Computed values

Experimentally, MoAg2O4 (Fd-3m) has an optical gap of 3.38 eV (the highest of five samples, the lowest being 3.30 eV, at an unstated temperature, by diffuse reflectance, on a powder). At the HSE06 hybrid DFT level, β-MoAg₂O₄ shows a calculated E_gap of 3.60 eV.